Computed values

hexagonal Ba₂FeRuO₆ (P6̄m2)
functional: r²SCAN+U
net magnetic moment μ: 0.00 μ_B/atom

tetragonal Ta₃Ni₄Ru₂Ga₃ (I4/mmm)
functional: r2SCAN
net magnetic moment μ: 0.00 μ_B/atom

BiCoO4 (Imma)
functional: r²SCAN+U
net magnetic moment μ: 0.00 μ_B/atom

HfOsSi (Ima2)
functional: r2SCAN
net magnetic moment μ: 0.00 μ_B/atom

monoclinic Co₂V₃O₁₀ (C2)
functional: r2SCAN
net magnetic moment μ: 0.20 μ_B/atom

Ni7O8 (Fm-3m)
functional: PBE+U
net magnetic moment μ: 0.00 μ_B/atom

tetragonal Ba₃HfRe₂O₉ (P4/mmm)
functional: r2SCAN
net magnetic moment μ: 0.00 μ_B/atom

tetragonal Yb₄Sb₂O (I4/mmm)
functional: r²SCAN+rVV10
net magnetic moment μ: 0.00 μ_B/atom

hexagonal Y₅Pb₃ (P6₃/mcm)
functional: r2SCAN
net magnetic moment μ: 0.05 μ_B/atom

trigonal Hf₃Te₂S₄ (P3̄m1)
functional: r²SCAN+rVV10
net magnetic moment μ: 0.00 μ_B/atom

Ta2BBr2 (P-3m1)
functional: r²SCAN+rVV10
net magnetic moment μ: 0.00 μ_B/atom

cubic Mn₂Ge₃O₈ (P4₃32)
functional: r²SCAN+U+rVV10
net magnetic moment μ: 0.00 μ_B/atom

CdNi(CN)2 (P31m)
functional: r²SCAN+rVV10
net magnetic moment μ: 0.00 μ_B/atom

Ni2AlO2(BO3) (Pbam)
functional: r²SCAN+U
net magnetic moment μ: 0.00 μ_B/atom

hexagonal RaMo₃Sb₃ (P6₃/m)
functional: r2SCAN
net magnetic moment μ: 0.00 μ_B/atom

hexagonal CeCo₂Al₉ (P6/mmm)
functional: r2SCAN
net magnetic moment μ: 0.12 μ_B/atom

hexagonal LiMn₆Ge₆ (P6/mmm)
functional: r2SCAN
remark: the magnetic order is undecided
net magnetic moment μ: 1.10 μ_B/atom

monoclinic BiAuI₄ (P2/m)
functional: PBE
net magnetic moment μ: 0.00 μ_B/atom

NaSrN (C2/m)
functional: r²SCAN+rVV10
net magnetic moment μ: 0.00 μ_B/atom

rhombohedral Pa₈Ni₆In (R3̄)
functional: HSE06
net magnetic moment μ: 0.00 μ_B/atom

monoclinic LiGaSi₂O₆ (C2/c)
functional: r2SCAN
net magnetic moment μ: 0.00 μ_B/atom

rhombohedral BaMg₄GeAs₂ (R3̄m)
functional: r²SCAN+rVV10
net magnetic moment μ: 0.00 μ_B/atom

tetragonal EuGa₄ (I4/mmm)
functional: r2SCAN
net magnetic moment μ: 1.39 μ_B/atom
expt.: saturation moment per atom = 1.38 μB (single crystal, in a saturating field, saturation magnetization)

Rb2HgTeO4 (P4/mmm)
functional: r²SCAN+rVV10
net magnetic moment μ: 0.00 μ_B/atom